Computed values

At the HSE06 hybrid DFT level, rhombohedral MgPb3S3Se (R3m) shows a calculated minimum vertical band gap of 1.116 eV.
At the r2SCAN+D3(BJ) level, TeAsCl (P63mc) shows a cell volume per atom of 26.8 Å^3/atom.
At the HSE06 hybrid DFT level, cubic NbRuCuAl (F-43m) shows a calculated band-gap energy of 0.00 eV.
At the GGA-PBEsol level, ZrAlB4 (Pmmm) (1 + 1 superlattice) shows a mean density of states in a window of roughly ±0.4 eV centred on EF of 0.156 states/eV per atom, a shear modulus (VRH average) of 146.3 GPa, an isotropic Young's modulus in the Voigt–Reuss–Hill (VRH) scheme of 361.2 GPa, an orientationally averaged unscreened plasma frequency of 5.347 eV, a directionally averaged resistivity–mean free path product of 14.66 10⁻¹⁶ Ω m² and a polycrystalline Poisson's ratio ν (Hill average) of 0.234.
According to MACE-MPA-0 (machine-learned potential), cubic Sn6SiO8 (F-43m) has a lowest ω_opt(Γ) (< 0 if imaginary) of -46.70 cm^-1.
At the r2SCAN+rVV10 level, orthorhombic SrPb2SiCl2 (Immm) shows a calculated band-gap energy of 0.00 eV.
According to PET-MAD-S 1.6 (machine-learned potential), FrAgCuPo2 (I-4m2) (remark: doubtful: it relaxed to a cell whose proportions differ from the given one's by over 8%) has a lowest ω_opt(Γ) (< 0 if imaginary) of 42.40 cm^-1.
At the HSE06 hybrid DFT level, tetragonal CsK3H4 (I4/mmm) shows a calculated band-gap energy of 3.56 eV.
At the GGA-PBEsol level, LiMgVO4 (Cmcm) shows a lowest ω_opt(Γ) (< 0 if imaginary) of 115.5 cm^-1, a mean phonon thermal conductivity κph at a temperature of 300 K of 8.181 W/m·K and a directionally averaged lattice thermal conductivity at room temperature without isotope scattering of 8.230 W/m·K.
According to evGW@r2SCAN, orthorhombic CsK2Br3 (Immm) has a calculated band-gap energy of 7.83 eV.
According to HSE06 hybrid DFT, orthorhombic NbMoPt4 (Pmmm) has a mean density of states in a window of roughly ±0.2 eV centred on EF of 0.417 states/eV per atom, a shear modulus (VRH average) of 143.4 GPa, an isotropic Young's modulus in the Voigt–Reuss–Hill (VRH) scheme of 369.3 GPa, a polycrystalline Poisson's ratio ν (Hill average) of 0.288, a longitudinal wave velocity of the polycrystalline aggregate of 5.232 km s⁻¹ and a S-wave velocity of the polycrystalline material of 2.856 km s⁻¹.
At the DFT-LDA level, tetragonal HfTiCu (P4/mmm) (remark: doubtful: the average over energy may be far from the value at the Fermi level itself, and can even change the other way) shows a mean density of states in a window of roughly ±0.2 eV centred on EF of 0.571 states/eV per atom.
At the GGA-PBEsol level, tetragonal Y2AlGaO4S2 (I4mm) shows an enthalpy of formation of -2.62 eV atom⁻¹.
According to r2SCAN meta-GGA, Ba4P2IBr (P2/m) has a lowest ω_opt(Γ) (< 0 if imaginary) of 49.14 cm^-1.
According to PET-OMAD-S (machine-learned potential), rhombohedral Li4HgP2 (R-3m) has a shear modulus (VRH average) of 20.48 GPa, an isotropic Young's modulus in the Voigt–Reuss–Hill (VRH) scheme of 51.30 GPa, an elastic stiffness coefficient c11 of 74.72 GPa, an elastic stiffness coefficient c12 of 11.42 GPa, an elastic stiffness coefficient c13 of 8.15 GPa and an elastic stiffness coefficient c33 of 109.1 GPa.
At the PBE0-1/3 level, tetragonal AgCuCdGeS4 (I-4) shows a calculated band-gap energy of 2.96 eV.
At the GGA-PBEsol level, magnesium metasilicate post-perovskite (Cmcm) (+1% [010] uniaxial strain) shows a lowest ω_opt(Γ) (< 0 if imaginary) of 199.2 cm^-1, an orientationally averaged electronic relative permittivity εr,∞ of 3.431 and a direction-averaged n(0) of 1.852. In experiments on unstrained MgSiO3 (Pbca), the electronic permittivity is 2.66 (along c, 60 K, polarised infrared reflectance). In experiments on unstrained MgSiO3 (enstatite), the refractive index is 1.66 (at 589 nm, single listed value).
At the r2SCAN meta-GGA level, tetragonal CsAuH3 (I4/mmm) shows a hole effective mass mh* harmonically averaged over directions of 0.635 m_0.
According to r2SCAN meta-GGA, monoclinic BaAg2SnS2Se2 (C2) (biaxial ε∥ = +2%, (001) plane) has a strain energy per atom of 3.236 meV/atom and a mean biaxial stress (tension positive) of 0.933 GPa.
According to r2SCAN meta-GGA, tetragonal ZrAl2Ga (P4/mmm) has a mean density of states in a window of roughly ±0.2 eV centred on EF of 0.429 states/eV per atom, a mean Fermi speed of 7.571 10⁵ m/s, an orientationally averaged unscreened plasma frequency of 6.926 eV, a bare in-plane plasma frequency ωp,ab of 6.851 eV, a Drude ħω_p (c-axis component) of 7.074 eV and a directionally averaged resistivity–mean free path product of 9.472 10⁻¹⁶ Ω m².
At the PBE0-1/3 level, trigonal GaAl2P2As (P3m1) (under an applied pressure of 2 GPa) shows a calculated band-gap energy of 3.23 eV.
At the HISS level, orthorhombic Sc2Co4BCSi2 (Amm2) shows a mean density of states in a window of roughly ±0.4 eV centred on EF of 0.213 states/eV per atom, a shear modulus (VRH average) of 150.2 GPa, an isotropic Young's modulus in the Voigt–Reuss–Hill (VRH) scheme of 366.9 GPa, a highest Gamma-point phonon wavenumber of the calculated cell of 564.0 cm^-1, a polycrystalline Poisson's ratio ν (Hill average) of 0.222 and a longitudinal wave velocity of the polycrystalline aggregate of 8.306 km s⁻¹.
At the GGA-PBEsol level, monoclinic Cs2Be2Br5Cl (Cm) shows an enthalpy of formation of -1.56 eV atom⁻¹.
According to r2SCAN meta-GGA, orthorhombic Nb11Ru (Immm) has a mean density of states in a window of roughly ±0.4 eV centred on EF of 1.079 states/eV per atom.